DFT results

r2SCAN gives SiC (P3m1) ((101̄0) biaxial strain, ε = +1.5%) an orientationally averaged effective hole mass (harmonic average) of 0.558 m₀. In experiments on unstrained SiC (6H, P63mc), the hole mass is 1 m_e.
PBEsol gives RuFe (Cm) (remark: doubtful) a ΔH_f of 0.16 eV per atom.
PW91 predicts that rock-salt NaBr (Fm-3m) (+4.5% biaxial strain in the (001) plane) (remark: without LO-TO splitting) has a highest optical phonon frequency at Γ of 153 cm-1. Measurements on NaBr (Fm-3m) find a highest zone-centre phonon of 135 cm⁻¹ (film, far-infrared transmission).
PBE gives In₂PSb (R3m) (under an applied pressure of 2 GPa) a cell volume per atom of 30.3 Å³/atom.